Compound, Space group, System, experimental value, Theory, Remark, Maximum local spin moment [Bohr magnetons]
V4O2H7F, P1, -, -, vdW-DF2, -, 1.890
MoMgF₆, P3̄1c, "vanadium on the molybdenum site, 1 in 6", -, r²SCAN+rVV10, "doubtful: the run may have ended in a false, metastable or unconverged electronic or spin state", 1.247
FeAsO4, P-1, -, "FeAsO4 (P21/c): ordered moment = 4.01 μB (for Fe, 4.2 K, time-of-flight neutron powder diffraction)", DFT (PBEsol), -, 3.727
Tb₂O₃, P3̄m1, -, -, r2SCAN meta-GGA, -, 5.873
CuP₂O₄H₄, P2₁/c, -, -, r²SCAN+D4, -, 0.729
β-CrRbCl₃ (100), C2/m, 6.0 Å film, -, r2SCAN meta-GGA, not the ground state, 3.603
HfVSnS6, Cm, -, -, r²SCAN+rVV10, -, 1.113
stannite SnCdCu₂S₄, -, "Pt_Cd center, 1 in 4", -, DFT-LDA, -, 0.002
Cu₂Ge₃O₈ (100), C2/m, 14.4 Å film, -, r2SCAN meta-GGA, not the ground state, 0.709
Cs2IrPdO6, P-3m1, -, -, DFT-LDA, "not the ground state; doubtful: the moment doesn't fit the electron count, so bands are partly filled on this k-mesh", 1.278
H4MnPO5F, P-1, -, -, MGGAC, -, 4.630
Cu₈Sc₈PO₁₅, P3m1, -, -, WC, -, 0.474